Simulation summary

We ran r2SCAN+rVV10 on Al2B4N5P (P3m1) and found that its volume is 9.3 Å³ per atom.
We ran DFT (PBE) on Sr3Ru2O7 (I4/mmm) (-2.25% uniaxial strain along [110]) and found that its a-axis lattice constant is 3.945 angstrom, its cell length c is 20.58 angstrom, its ρ is 5.986 g/cm^3, its average nearest-neighbor distance is 2.130 angstrom, its minimum first-shell coordination distance d_min of Sr is 2.466 angstrom and its largest Sr–ligand distance in the first coordination shell is 2.843 angstrom. When unstrained Sr3Ru2O7 (I4/mmm) is measured, a = 3.88, c = 20.68 Å.
When gallium monophosphide (GaP) is calculated with DFT (PBE), the νH is 0.224, the theoretical Vickers hardness (Hv, empirical model) is 7.725 GPa, the longitudinal sound velocity vl (polycrystalline) is 6.012 km/s, the transverse elastic wave velocity in the polycrystal is 3.584 km/s and the Debye temperature from elastic constants is 428.2 K. Measurements on it find a Poisson's ratio of 0.307 (zincblende), a Vickers hardness of 940 kgf/mm² (sphalerite, 50 g load, square pyramid), a longitudinal speed of sound of 6.32 km/s (298 K), a transverse speed of sound of 3.75 km/s and a Debye temperature of 450 K (zincblende).
We ran HSE06@PBE on a 2D sheet of tungsten(IV) sulfide (WS₂) (+2% uniaxial strain in its plane, at right angles to a shortest lattice vector) and found that its calculated band-gap energy is 2.36 eV.
We ran GFN1-xTB (tight binding) on beta-carborundum (+1.5% biaxial strain in the (001) plane) and found that its calculated band-gap energy is 1.80 eV. When unstrained SiC (cubic 3C zincblende, F-43m) is measured, the band gap is 2.4 eV.
When orthorhombic Ag2SO4 (Fddd) (-2% biaxial strain in the (100) plane) is calculated with r2SCAN meta-GGA, the hole effective mass mh* harmonically averaged over directions is 1.417 mₑ, the energy difference ΔE with respect to the unstrained lattice is 2.787 meV per atom and the average of the two in-plane principal stresses (tension taken as positive) is -1.462 GPa.
When CdLi₃ (Fm3̄m) is calculated with DFT (PBE), the volume is 18.4 Å³ per atom.
When ordered BeSe₀.₇₅S₁.₂₅ (P1) is calculated with r2SCAN+D3(BJ)-ATM (remark: doubtful: it includes the strain energy of another functional's geometry), the enthalpy of formation is -0.51 eV/atom.
When ordered Ga₀.₅Al₀.₅P₀.₂₅As₀.₇₅ (P4̄m2) (+0.5% biaxial strain in the (001) plane) is calculated with DFT (PBEsol), the CBM effective mass is 0.13 mₑ.
We ran DFT (PBE) on BaO₆PbTi₂ (Pmm2) (+3% biaxial strain in the (001) plane, other dimensions held) (remark: doubtful) and found that its CBM effective mass is 0.77 mₑ.
We ran PET-MAD-S 1.6 (machine-learned potential) on IrSi₂Ti (Pmn2₁) and found that its enthalpy of formation is -0.62 eV/atom.
We ran DFT (PBE) on FeGa₄La₂Ni (Amm2) and found that its enthalpy of formation is -0.53 eV/atom.
We ran GFN1-xTB (tight binding) on hexagonal diamond elemental silicon (P6₃/mmc) and found that its volume is 22.0 Å³ per atom. Measurements on Si (Fd-3m) find a volume of 20.02 Å³/atom (diffraction).
We ran PET-OMAD-S (machine-learned potential) on ordered MoS₁.₅Se₀.₅ (P3m1) (remark: doubtful: it includes the strain energy of another functional's geometry) and found that its enthalpy of formation is -0.91 eV/atom.
We ran DFT-LDA on ordered In₀.₅Al₀.₅N (R3m) and found that its a-axis lattice constant is 3.277 angstrom, its cell length c is 16.28 angstrom, its ρ is 5.587 g/cm^3 and its average nearest-neighbor distance is 1.938 angstrom.
We ran WC on Ni2PdIn3 (Cmmm) (+3% biaxial strain in the (001) plane) and found that its volume is 18.9 Å³ per atom.
When ordered Ba₀.₅Sr₀.₅ZrO₃ (Cmmm) is calculated with r2SCAN meta-GGA (remark: doubtful: it includes the strain energy of another functional's geometry), the enthalpy of formation is -3.61 eV/atom.
When 6R-CaSi2 (R-3m) is calculated with TPSS, the electronic density of states near the Fermi level (within about 0.2 eV) is 0.164 states/eV per atom.
We ran DFT (PBEsol) on silicon(IV) oxide (SiO₂) (Cc) and found that its a-axis lattice constant is 5.085 angstrom, its cell parameter along the b axis is 8.733 angstrom, its cell length c is 8.384 angstrom, its ρ is 2.145 g/cm^3, its average nearest-neighbor distance is 1.616 angstrom and its β (conventional cell) is 91.53 °. When it is measured, a = 18.54, b = 4.99, c = 23.83 Å (X-ray diffraction, on the paper's own axes) and the density is 2.3 g/cm³ (tridymite).
We ran RPBE on GaO₃Sc (R32) and found that its calculated band-gap energy is 4.03 eV.
When Ge3SSeTe (Cm) (+2.4% uniaxial strain along [001]) is calculated with HSE06@PBE, the calculated band-gap energy is 0.32 eV.
When PdPtS₂ (Pmmm) (Pmmm order with 67% unlike pairs) is calculated with DFT (PBE), the volume is 19.2 Å³ per atom.
We ran SevenNet-0 (machine-learned potential) on Ge₂SeSn₄Te₅ (P3m1) (+3% biaxial strain in the (0001) plane, other dimensions held) and found that its energy difference ΔE with respect to the unstrained lattice is 11.48 meV per atom and its average of the two in-plane principal stresses (tension taken as positive) is 1.843 GPa.
When Al₂AsGaSb₂ (P3m1) (-1.5% biaxial strain in the (0001) plane) is calculated with DFT (PBE), the a-axis lattice constant is 4.224 angstrom, the cell length c is 10.57 angstrom, the ρ is 4.495 g/cm^3, the average nearest-neighbor distance is 2.570 angstrom, the minimum first-shell coordination distance d_min of As is 2.492 angstrom and the largest As–ligand distance in the first coordination shell is 2.552 angstrom.
When Cu3Au-type Ni₃Pt is calculated with DFT (PBE), the net magnetic moment μ is 0.64 Bohr magnetons per atom. Measurements on it find a saturation moment per atom of 0.415 μB (Cu3Au type, 0 K, ordered state).
We ran MACE-MPA-0 (machine-learned potential) on ordered Ta₀.₅Nb₀.₅As₀.₅P₀.₅ (Pc) (-0.8% biaxial strain in the (010) plane) and found that its energy difference ΔE with respect to the unstrained lattice is 2.915 meV per atom and its average of the two in-plane principal stresses (tension taken as positive) is -3.630 GPa.
When EuIn₂Si₂ (P4mm) (-1.2% uniaxial strain along [001]) is calculated with DFT (PBEsol) (remark: doubtful: the k-mesh, or the interpolation on it, may be too coarse), the electronic density of states near the Fermi level (within about 0.2 eV) is 0.495 states/eV per atom and the spin polarization around the Fermi energy is 56.16 %.
When Ge₅Si₇ (Pmm2) is calculated with DFT (PBEsol), the enthalpy of formation is 0.02 eV/atom.
When CsCl-type InY is calculated with optB88-vdW, the calculated band-gap energy is 0.00 eV.
When MgSnO3 (Pca21) (on the lattice of CdSnO3) is calculated with vdW-DF2, the CBM effective mass is 0.20 mₑ.
We ran DFT (PBEsol) on ordered PbHf₀.₅Ti₀.₅O₃ (Pmm2) (remark: doubtful) and found that its CBM effective mass is 1.04 mₑ.
When boron nitride (BN) (Fmm2) (+2% uniaxial strain along [010], other dimensions held) is calculated with rev-vdW-DF2, the lowest optical-branch frequency at the BZ center (negative for an imaginary mode) is 748.1 cm-1.